NaMnCl3 in R-3 by r2SCAN+rVV10 → atomic volume 22.7 Å³ per atom [experiment: volume = 23.36 Å³/atom (diffraction)]
BiLuF6 in Cmme by r²SCAN → atomic volume 13.8 Å³ per atom
NbRuNa2O6 in C2/m by r2SCAN+rVV10 → atomic volume 11.2 Å³ per atom
Pt5CoGe in P4/mmm by GGA-PBE → atomic volume 15.8 Å³ per atom
potassium auride in P6_3/mmc by r2SCAN+rVV10 → atomic volume 32.6 Å³ per atom
RuSrF5 in C2/c by r²SCAN → atomic volume 16.6 Å³ per atom
CsPbO4C in Cm by r2SCAN+rVV10 → atomic volume 17.1 Å³ per atom
Au3Dy3Sb4 in I-43d by GGA-PBE → atomic volume 24.5 Å³ per atom
NbVC2 in R-3m by r²SCAN → atomic volume 10.1 Å³ per atom
Sn2Pd2TaSc in I-42d by r²SCAN → atomic volume 20.5 Å³ per atom
CsPt2Se3 in R-3m by r2SCAN+rVV10 → atomic volume 27.9 Å³ per atom
NiHf5TmTe2 in Amm2 by r²SCAN → atomic volume 21.0 Å³ per atom
potassium trichloride in Pnma by r2SCAN+rVV10 → atomic volume 26.4 Å³ per atom
V3Fe3O8 in R-3m by r²SCAN → atomic volume 10.5 Å³ per atom
Rh3VTi2As3 in Imm2 by r²SCAN → atomic volume 16.6 Å³ per atom
RhLiF6 in R-3 by r²SCAN → atomic volume 12.0 Å³ per atom [experiment: volume = 12.33 Å³/atom (diffraction)]